Computed values

At the rVV10 level, a Br-on-Te substitution (BrTe) in monoclinic SbTeI (C2/m) (1/12 substitution) (remark: doubtful) shows a substitutional energy of -0.26 eV.
According to r2SCAN, the (100) surface of CaMgSb2 (Pmmn) (8.7 Å film) has an E_surf of 0.67 J m⁻².
At the HSE06 level, Cl substituting for C (site 1 of 2) in Ti6C3N2 (C2/m) (1 in 9) shows an electronic density of states near the Fermi level (within about 0.4 eV) of 0.274 states/eV per atom.
At the r2SCAN level, the neutral Sc self-interstitial (Scᵢ) in monoclinic Sc₆InS₄ (P2₁/m) (44-atom cell, μi = μi(pure element)) shows a defect formation energy of 3.69 eV.
At the r2SCAN level, a (100)-oriented orthorhombic Au₅Ag₂Al surface (Pbam) (film thickness 5.6 Å) (remark: doubtful: it includes the strain energy of another functional's geometry) shows an E_surf of 0.97 J m⁻².
According to PBEsol, tetragonal Ba₂CrO₃F (P4/nmm) has a lowest q = 0 optical phonon frequency ν_opt (minus sign if imaginary) of 42.27 cm⁻¹.
According to HSE06, the neutral Se vacancy (VSe) in orthorhombic Zn₆S₃Se₂Te (C222) (24-atom host supercell) has an average outward displacement of the defect's nearest neighbors of -0.076 angstrom and a maximum change in position of a host atom of 0.946 angstrom.
According to r2SCAN, a (010)-oriented orthorhombic InGaSb₂ surface (Pmc2₁) (film thickness 7.7 Å) has an E_surf of 0.41 J m⁻².
According to r2SCAN+D3(BJ), rhombohedral Ca₂SCl₂ (R3̄m) has a volume of 25.5 Å³/atom.
According to PBEsol, orthorhombic HfPtPd₂ (Cmcm) has a volume of 15.6 Å³/atom.
At the r2SCAN level, a Mo-on-vanadium substitution (Mo_V) (site 1 of 3) in trigonal V₁₀Ga₆C (P3̄1m) (1/20 substitution) shows an electronic density of states near the Fermi level (within about 0.4 eV) of 0.658 states/eV per atom.
In experiments on undoped GeSe (Pnma), the band gap is 1.2 eV (optical). At the HSEsol level, a Be-on-Ge substitution (BeGe) in alpha-GeSe (1/16 substitution) shows a computed widest DOS gap near the Fermi level EF of 1.438 eV and a computed electronic gap between occupied and empty levels of 1.438 eV.
At the PBEsol level, a (100)-oriented monoclinic Bi₂O₂Se surface (C2/c) (film thickness 12.4 Å) shows a CBM depth below vacuum of 3.07 eV.
According to r2SCAN+rVV10, the neutral Ge vacancy (VGe) (site 2 of 3) in monoclinic Sn₂Si₄C₃Ge₃ (Pm) (24-atom host supercell) has an electronic density of states near the Fermi level (within about 0.4 eV) of 0.177 states/eV per atom.
According to PBEsol, neutral antisite Ag on the Pd sublattice (AgPd) (site 1 of 4) in tetragonal FePd₉Ag₂ (P4/mmm) (24-atom cell, μi = μi(pure element)) has a defect formation energy of 0.40 eV.
According to PBEsol, a (112̄0)-oriented NiAs-type ScTe surface (P6₃/mmc) (film thickness 14.1 Å) has an electronic density of states near the Fermi level (within about 0.2 eV) of 0.839 states/eV per atom.